1. trigonal ordered W₀.₅Mo₀.₅Al₅ (space group P312): DFT-r2SCAN volume 15.1 Å³/atom
2. Sr2GaNbO6 (space group P4/mmm): DFT-PBE volume 13.0 Å³/atom
3. monoclinic GaAl₂N₃ (gallium aluminum nitride) (space group Cm): SevenNet-l3i5 (machine-learned potential) volume 11.0 Å³/atom
4. Fe2Co2Ni (space group R3m), -4.5% biaxial strain in the (0001) plane: MEAM (force field) volume 10.7 Å³/atom
5. monoclinic InB₅N₄P₂ (space group Cm): rev-vdW-DF2 volume 12.2 Å³/atom
6. cubic BAs (space group F4̄3m): GFN1-xTB (tight binding) volume 13.1 Å³/atom [expt.: volume 13.63 Å³/atom (diffraction)]
7. zinc-blende InAs (space group F-43m): DFT-PBEsol volume 28.3 Å³/atom [expt.: volume 27.79 Å³/atom (diffraction)]
8. orthorhombic Ta₂O₅ (tantalum oxide) (space group Pmm2), uniaxially strained by +1.5% along [010]: PET-MAD-S 1.6 (machine-learned potential) volume 12.5 Å³/atom [expt.: unstrained Ta2O5 (Pmmm): volume 12.73 Å³/atom (diffraction)]
9. tetragonal Cu-Co compound CuCo₃ (space group P4/mmm): DFT-PBEsol volume 10.6 Å³/atom
10. tetragonal VAl₂Ge (vanadium aluminum germanide) (space group P4/mmm): DFT-r2SCAN volume 14.8 Å³/atom
11. tetragonal Mn-Fe-Co-Ni compound MnFe₂CoNi₈ (space group P4/mmm): PET-OMat-S (machine-learned potential) volume 11.1 Å³/atom
12. fcc Ir (space group Fm-3m): DFT-r2SCAN volume 14.3 Å³/atom [expt.: volume 14.15 Å³/atom (diffraction)]
13. monoclinic CO₂ (space group C2), -4.5% isotropic strain within the (001) plane: PET-MAD-S 1.6+D3(BJ) (machine-learned potential) volume 8.5 Å³/atom [expt.: unstrained CO2 (Pa-3): volume 14.82 Å³/atom (150 K, diffraction)]
14. tetragonal Sr₂NbZrO₆ (strontium niobium zirconium oxide) (space group P4/mmm): AM05 volume 13.6 Å³/atom
15. trigonal Al₆N₅P (space group P3m1): PBE+D3 volume 11.8 Å³/atom
16. Cu2InAlO4 (space group P-3m1): DFT-r2SCAN volume 11.8 Å³/atom
17. rhombohedral ordered ZnS₀.₅Te₀.₅ (space group R3m), uniaxially strained by +0.75% along [0001]: DFT-PBE volume 24.7 Å³/atom
18. monoclinic Sn₄Si₃C (space group Pm): PET-OMAD-S (machine-learned potential) volume 21.4 Å³/atom
19. RuAsP (space group Pmn21), -0.75% uniaxial strain along [001]: DFT-PBE volume 15.9 Å³/atom
20. In3GaP3As (space group R3m), -2% biaxial strain in the (0001) plane: DFT-PBE volume 25.2 Å³/atom
21. rhombohedral ordered MoGe₀.₇₅Sn₀.₂₅ (space group R3m): DFT-PBE volume 17.9 Å³/atom
22. AgScSb2O7 (space group I-4m2), at 2.5 GPa: SevenNet-l3i5 (machine-learned potential) volume 14.0 Å³/atom
23. K2TaNbO6 (space group P4/mmm): PET-OMAD-S (machine-learned potential) volume 12.7 Å³/atom
24. monoclinic GeSi₅ (space group C2/m), +1.2% isotropic strain within the (100) plane: GFN1-xTB (tight binding) volume 22.7 Å³/atom